Crystal & Space group & Case & Functional & Remark & Result & experiment \\
\hline
Sr$_{2}$TiSnO$_{6}$ & I4/m & - & SevenNet-l3i5+D3(BJ) (machine-learned potential) & - & atomic volume 13 Å3/atom & - \\
hexagonal boron nitride & - & at 2 GPa & GW (G0W0@LDA) & - & computed lowest direct band-gap energy E$_{dir}$ 4.720 eV & BN (hexagonal (h-BN), P63/mmc): smallest direct gap 6.45 eV (film, doped, 300 K, photocurrent excitation spectroscopy) \\
NiCu$_{7}$In$_{4}$ & P$\bar{3}$m1 & - & WC & doubtful: it includes the strain energy of another functional's geometry & ΔE$_{f}$ 0.0 eV/atom & - \\
BiSb$_{3}$S$_{2}$Te$_{4}$ & R3m & biaxially strained by +1.2% in the (001) plane & PBE+D3(BJ) & - & (001) out-of-plane strain -1.375 % & - \\
rock-salt argentous fluoride & Fm$\bar{3}$m & - & PBEsol+SOC & - & atomic volume 15 Å3/atom & volume 14.89 Å³/atom (diffraction) \\
CdAl2SnO6 & P-3m1 & +0.75% biaxial strain in the (0001) plane & PBE0 & - & computed lowest direct band-gap energy E$_{dir}$ 1.056 eV & - \\
YNbO$_{4}$ (yttrium orthoniobate) & Cmmm & at 6 GPa & r²SCAN & - & average electron effective mass 0.86 mₑ & - \\
InAl$_{3}$P$_{2}$As$_{2}$ & Pm & (001) plane strained biaxially by +2.4%, remaining dimensions unchanged & GGA-PBE & doubtful & ⟨ε$_{∞}$⟩ 10.15; long-wavelength index of refraction (isotropic average) 3.185 & - \\
PdAs & Cmc2$_{1}$ & - & GGA-PBEsol & - & DOS within ~0.4 eV of E$_{F}$ 0.418 states/eV per atom & - \\
ZrTiSnSe$_{6}$ & - & nanosheet, +2.4% in-plane biaxial strain & LAK & - & electron affinity 5.4 eV & - \\
MnSe & I-4m2 & +2% biaxial strain in the (110) plane & HSE & - & computed bandgap 2.7 eV & unstrained MnSe (NaCl type, Fm-3m): band gap 2.5 eV \\
Ba2TiSnO6 & P4/mmm & -2.25% biaxial strain in the (110) plane, other dimensions held & PET-MAD-S 1.6+D3(BJ) (machine-learned potential) & - & strain energy per atom 18.47 meV per atom; mean biaxial stress (tension positive) -10.42 GPa & - \\
LiCuBi$_{2}$S$_{6}$ & R3 & (0001) plane strained biaxially by +2.4%, remaining dimensions unchanged & GGA-PBEsol & - & DOS within ~0.2 eV of E$_{F}$ 0.722 states/eV per atom; strain energy per atom 8.736 meV per atom; mean biaxial stress (tension positive) 2.730 GPa & - \\
InGaNAs & R3m & biaxially strained by -2% in the (11$\bar{2}$0) plane & GGA-PBEsol & - & cell parameter a 3.580 Å; lattice parameter c 19.45 Å; calculated density 6.159 g/cc; average nearest-neighbour interatomic distance 2.198 Å; shortest N–X distance (X in the first shell) 2.089 Å; maximum distance from N to its first-shell neighbors 2.165 Å & - \\
BiSbTe$_{3}$ & - & nanosheet, +3.2% in-plane biaxial strain & LDA & - & ionization energy 5.5 eV & - \\
Ge$_{2}$SSe & - & nanosheet & HSE & - & ionization energy 4.5 eV & - \\
VSi & Fm-3m & - & PET-OMAD-S (machine-learned potential) & without LO-TO splitting & ω$_{max}$(Γ) 436 cm-1 & - \\
Sn$_{3}$PtS$_{8}$ & R$\bar{3}$m & - & GGA-PBE & - & atomic volume 24 Å3/atom & - \\
InBN$_{2}$ & P$\bar{6}$2m & - & GW (G0W0@PBE) & - & computed bandgap 1.8 eV & - \\
Ba$_{4}$Bi$_{3}$ & I$\bar{4}$3d & biaxially strained by -1.5% in the (111) plane & GGA-PBEsol & doubtful & DOS within ~0.4 eV of E$_{F}$ 0.609 states/eV per atom & - \\
Ga$_{2}$AlN$_{3}$ & P3m1 & ε_[0001] = +0.8%, uniaxial & SevenNet-0 (machine-learned potential) & - & atomic volume 11 Å3/atom & - \\
CaIrS$_{2}$O & Cmcm & at 10 GPa & MACE-MPA-0+D3(BJ) (machine-learned potential) & - & atomic volume 15 Å3/atom & - \\
Ti6GaPb & P-6m2 & - & GGA-PBE & doubtful & DOS within ~0.2 eV of E$_{F}$ 0.875 states/eV per atom & - \\
Fe$_{2}$OSe & R$\bar{3}$m & - & GGA-PBEsol & not the ground state & DOS within ~0.2 eV of E$_{F}$ 0.879 states/eV per atom; average Fermi velocity 2.315 10⁵ m/s; DOS spin polarization near E$_{F}$ -43.20 %; highest spin moment of any atom 2.912 μ_B & - \\
SrZn$_{2}$Ge$_{2}$ & I4/mmm & biaxially strained by +1% in the (001) plane & GGA-PBE & - & atomic volume 21 Å3/atom & - \\
HfZr$_{2}$NbO$_{8}$ & P$\bar{4}$m2 & biaxially strained by -1% in the (110) plane & MACE-MPA-0 (machine-learned potential) & - & strain energy per atom 3.058 meV per atom; mean biaxial stress (tension positive) -4.384 GPa & - \\
Hf3ZrO8 & Pmm2 & +2.4% biaxial strain in the (100) plane & HSE06@PBE & - & computed bandgap 6.3 eV & - \\
MnFePd$_{6}$ & P4/mmm & - & WC & - & net spin moment 1.1 μB/atom & - \\
monoclinic Cr$_{3}$Se$_{4}$ & C2/m & ε_[010] = -2%, uniaxial & GGA-PBE & - & net spin moment 1.4 μB/atom & - \\
In$_{5}$P$_{4}$Sb & R3m & biaxially strained by -3% in the (0001) plane & GFN1-xTB (tight binding) & - & atomic volume 27 Å3/atom & - \\
sodalite-type magnesium monoxide & - & - & LAK & - & computed bandgap 3.2 eV & MgO (rocksalt, Fm-3m): band gap 7.5 eV (direct) \\
paraelectric lithium metaniobate & - & - & PBE0@PBE & - & computed bandgap 5.1 eV & LiNbO3 (R3c): optical gap 3.85 eV (optical absorption) \\